Computed values

[PET-OMat-S (machine-learned potential)] Zr3Ru (Immm) (remark: without LO-TO splitting): highest phonon wavenumber at q = 0 (without LO–TO splitting) = 220 cm⁻¹
[DFT (PBEsol)] Cs3TlF4 (R3m), +2% biaxial strain in the (0001) plane, other dimensions held (remark: without LO-TO splitting): highest phonon wavenumber at q = 0 (without LO–TO splitting) = 208 cm⁻¹
[DFT-LDA] AgZnIn (F-43m) (remark: without LO-TO splitting): highest phonon wavenumber at q = 0 (without LO–TO splitting) = 164 cm⁻¹
[PET-OMAD-S (machine-learned potential)] AlSc2Ga2N5 (R-3m) (remark: without LO-TO splitting): highest phonon wavenumber at q = 0 (without LO–TO splitting) = 719 cm⁻¹
[DFT (PBEsol)] Cu2SnTe3 (Imm2), at 4.5 GPa (remark: without LO-TO splitting): highest phonon wavenumber at q = 0 (without LO–TO splitting) = 218 cm⁻¹
[DFT-LDA] Cs2SnBrI3 (Immm) (remark: without LO-TO splitting): highest phonon wavenumber at q = 0 (without LO–TO splitting) = 123 cm⁻¹
[r2SCAN meta-GGA] Al3B2P3As2 (R3m), +0.75% biaxial strain in the (0001) plane (remark: without LO-TO splitting): highest phonon wavenumber at q = 0 (without LO–TO splitting) = 743 cm⁻¹
[rVV10] Se5S3 (P1), at 2 GPa (remark: without LO-TO splitting): highest phonon wavenumber at q = 0 (without LO–TO splitting) = 384 cm⁻¹
[PBEsol+D3] SiCl3 (R-3) (remark: without LO-TO splitting): highest phonon wavenumber at q = 0 (without LO–TO splitting) = 605 cm⁻¹
[DFT (PBEsol)] Hg4S2SeTe (Cm), on the lattice of Cd4S2SeTe (remark: without LO-TO splitting): highest phonon wavenumber at q = 0 (without LO–TO splitting) = 261 cm⁻¹
[DFT (PBEsol)] TaMo2 (Fd-3m) (remark: without LO-TO splitting): highest phonon wavenumber at q = 0 (without LO–TO splitting) = 370 cm⁻¹
[r²SCAN+D3(BJ)] SrCdAsI (R-3m), -2% biaxial strain in the (0001) plane (remark: without LO-TO splitting): highest phonon wavenumber at q = 0 (without LO–TO splitting) = 190 cm⁻¹
[HSE06 hybrid DFT] ordered In0.5Ga0.5Ni (P4/mmm) (remark: without LO-TO splitting): highest phonon wavenumber at q = 0 (without LO–TO splitting) = 203 cm⁻¹
[DFT (PBEsol)] VPd2Pt (P4/mmm), -1.6% biaxial strain in the (100) plane (remark: without LO-TO splitting): highest phonon wavenumber at q = 0 (without LO–TO splitting) = 231 cm⁻¹
[r2SCAN meta-GGA] In2Al3AsP4 (R3m) (remark: without LO-TO splitting): highest phonon wavenumber at q = 0 (without LO–TO splitting) = 462 cm⁻¹
[PET-OMat-S (machine-learned potential)] CaNiSi (P4/nmm) (remark: without LO-TO splitting): highest phonon wavenumber at q = 0 (without LO–TO splitting) = 315 cm⁻¹
[HSE06 hybrid DFT] Cs2TlVSe4 (I-42m), -2.25% uniaxial strain along [110], other dimensions held (remark: without LO-TO splitting): highest phonon wavenumber at q = 0 (without LO–TO splitting) = 388 cm⁻¹
[r2SCAN meta-GGA] ScGaIn2S6 (Pm), on the lattice of ScGaBi2S6 (remark: without LO-TO splitting): highest phonon wavenumber at q = 0 (without LO–TO splitting) = 401 cm⁻¹
[SevenNet-l3i5 (machine-learned potential)] RbTl2TaO4 (Cm) (remark: without LO-TO splitting): highest phonon wavenumber at q = 0 (without LO–TO splitting) = 805 cm⁻¹
[DFT (PBEsol)] barium hexafluoroiridate(IV) (R-3m), +1.5% biaxial strain in the (11-20) plane, other dimensions held (remark: without LO-TO splitting): highest phonon wavenumber at q = 0 (without LO–TO splitting) = 602 cm⁻¹
[PET-MAD-S 1.6 (machine-learned potential)] AgGaSTe (I2_12_12_1) (remark: without LO-TO splitting): highest phonon wavenumber at q = 0 (without LO–TO splitting) = 312 cm⁻¹
[PET-OMAD-S (machine-learned potential)] In4AlAs2Bi3 (Imm2) (remark: without LO-TO splitting): highest phonon wavenumber at q = 0 (without LO–TO splitting) = 290 cm⁻¹
[HSE06 hybrid DFT] Co3NiAl4 (Im-3m) (remark: doubtful; without LO-TO splitting): highest phonon wavenumber at q = 0 (without LO–TO splitting) = 366 cm⁻¹
[DFT (PBEsol)] zinc-blende Si0.5Ge0.5 (F-43m), at 3 GPa (remark: without LO-TO splitting): highest phonon wavenumber at q = 0 (without LO–TO splitting) = 421 cm⁻¹ [experiment: Si0.5Ge0.5 (diamond-type random alloy, Fd-3m): highest zone-centre phonon 490 cm⁻¹ (film, 300 K, Raman scattering)]
[r²SCAN+D3(BJ)] tetraarsenic triselenide (R-3m), -0.75% uniaxial strain along [1-100] (remark: without LO-TO splitting): highest phonon wavenumber at q = 0 (without LO–TO splitting) = 289 cm⁻¹
[DFT (PBEsol)] AgCuAl2 (I-4m2) (remark: without LO-TO splitting): highest phonon wavenumber at q = 0 (without LO–TO splitting) = 318 cm⁻¹
[HSE06 hybrid DFT] AgGa7 (Fm-3m) (remark: without LO-TO splitting): highest phonon wavenumber at q = 0 (without LO–TO splitting) = 161 cm⁻¹
[MACE-MPA-0 (machine-learned potential)] MnSn4 (Im-3m) (remark: without LO-TO splitting): highest phonon wavenumber at q = 0 (without LO–TO splitting) = 219 cm⁻¹
[DFT (PBEsol)] W2TiC3 (I4/mmm) (remark: without LO-TO splitting): highest phonon wavenumber at q = 0 (without LO–TO splitting) = 742 cm⁻¹
[MACE-MPA-0 (machine-learned potential)] Ba4PC (P2/m) (remark: without LO-TO splitting): highest phonon wavenumber at q = 0 (without LO–TO splitting) = 281 cm⁻¹
[rev-vdW-DF2] Li2TiCl6 (R-3), on the lattice of Li2HfCl6 (remark: without LO-TO splitting): highest phonon wavenumber at q = 0 (without LO–TO splitting) = 368 cm⁻¹
[SevenNet-l3i5 (machine-learned potential)] Na6OTe2 (Fm-3m) (remark: without LO-TO splitting): highest phonon wavenumber at q = 0 (without LO–TO splitting) = 393 cm⁻¹